Simulation summary

## CoGaF6 [R-3, no. 148]
r2SCAN results
V/N: 11.6 A^3/atom

## Cu2CdGeSeTe3 [Cm, no. 8], +1.5% biaxial strain in the (001) plane, other dimensions held
MACE-MPA-0 (machine-learned potential) results
remark: without LO-TO splitting
highest phonon wavenumber at q = 0 (without LO–TO splitting): 201 cm-1

## In2Ga2BN5 [I-4m2]
WC results
reciprocal of the direction-averaged inverse hole effective mass: 0.251 m₀

## Ga2AlNP2 [Imm2]
HSE06 results
computed smallest valence-to-conduction band gap at the same k-point: 1.196 eV

## La2InSi [Amm2]
TPSS results
computed VBM–CBM gap: 0.00 eV

## Al2SiO5 [Cmcm, no. 63]
DSH results
computed smallest valence-to-conduction band gap at the same k-point: 9.672 eV
measured: Al2SiO5 (Pnma): band gap = 9.1 eV (single crystal, XPS valence edge plus core-level electron energy loss onset)

## SnO2 [C2/m, no. 12]
PET-OMat-S+D3(BJ) (machine-learned potential) results
V/N: 14.4 A^3/atom
measured: SnO2 (P42/mnm): volume = 11.92 Å³/atom (diffraction)

## V2MoMn [P4/mmm, no. 123]
PBEsol results
calculated density: 8.201 g cm⁻³
nearest-neighbor distance averaged over all atoms: 2.533 Å
mean separation ⟨d⟩ between manganese and its 8 closest neighbors: 2.513 Å

## NaLiZnSiSe4 [Pc, no. 7]
PET-OMat-S (machine-learned potential) results
softest optical mode frequency at q = 0 (negative if unstable): 36.47 cm-1

## Ag2Al [Cmcm, no. 63]
r2SCAN+rVV10 results
V/N: 16.2 A^3/atom

## chalcopyrite CuGaTe2, +3% uniaxial strain along [110]
r2SCAN results
ΔE vs. the undeformed cell: 5.466 meV per atom
uniaxial normal stress (compression negative): 2.106 GPa

## KMg2Cd2P3 [R-3m, no. 166], on the lattice of KMg2Cd2As3
HISS results
computed VBM–CBM gap: 1.56 eV

## PbGe3Si [Imm2, no. 44], -1.5% uniaxial strain along [010]
r2SCAN results
lattice parameter along the a axis: 4.146 Å
lattice parameter b: 4.076 Å
lattice parameter c: 29.89 Å
calculated density: 5.959 g cm⁻³
nearest-neighbor distance averaged over all atoms: 2.502 Å
shortest Ge–neighbor distance in the first coordination shell: 2.437 Å

## AlB2-type TaB2 [P6/mmm], -1% uniaxial strain along [11-20]
MS2 results
electronic density of states near the Fermi level (within about 0.2 eV): 0.335 states/eV per atom
mean Fermi velocity ⟨vF⟩: 8.869 10⁵ m/s

## ordered Mg0.4Zn0.6S0.8Se0.2 [I-4m2, no. 119]
PBE0 results
softest optical mode frequency at q = 0 (negative if unstable): 59.78 cm-1

## Rb2MgI3Cl [Immm, no. 71]
PBEsol results
remark: doubtful: the cell and its end members may not have kept one structure
mixing enthalpy with respect to I4/mmm Rb2MgI4 and I4/mmm Rb2MgCl4: -9.401 meV per atom

## ScSbSe3 [P2_1/m, no. 11], +2% uniaxial strain along [100], other dimensions held
r2SCAN+D3(BJ) results
remark: without LO-TO splitting
highest phonon wavenumber at q = 0 (without LO–TO splitting): 267 cm-1

## PbHg2MgS4 [I-4, no. 82]
PBEsol results
compression modulus: 52 GPa

## ordered HfSeTe0.25S0.75 [P3m1, no. 156]
r2SCAN+D3(BJ) results
enthalpy of formation: -1.60 eV atom⁻¹

## Ca2Co4Si2GeSb [Amm2, no. 38]
SevenNet-l3i5 (machine-learned potential) results
Voigt–Reuss–Hill shear modulus: 41.41 GPa
isotropic Young's modulus in the Voigt–Reuss–Hill (VRH) scheme: 108.1 GPa
frequency of the highest optical mode at Γ in the computed cell: 359.0 cm-1
mixing enthalpy with respect to I4mm CaCo2SiGe and I4mm CaCo2SiSb: 0.073 meV per atom
Voigt-Reuss-Hill Poisson ratio ν_VRH: 0.305
polycrystalline longitudinal elastic wave velocity vl: 5.071 km/s

## hexagonal-diamond Ge, +3% uniaxial strain along [1-100]
Tersoff (force field) results
ΔE vs. the undeformed cell: 8.849 meV per atom
uniaxial normal stress (compression negative): 4.148 GPa

## TiW2CN2 [P3m1, no. 156]
mBEEF results
computed VBM–CBM gap: 0.00 eV

## Nb2TiNi [P4mm, no. 99]
mBEEF results
V/N: 15.6 A^3/atom

## Sb3AlNAs3 [Cm], +1.5% biaxial strain in the (001) plane
r2SCAN results
remark: doubtful: it relaxed to a cell whose proportions differ from the given one's by over 8%
ΔE vs. the undeformed cell: 2.229 meV per atom
average in-plane stress (tensile positive): 0.876 GPa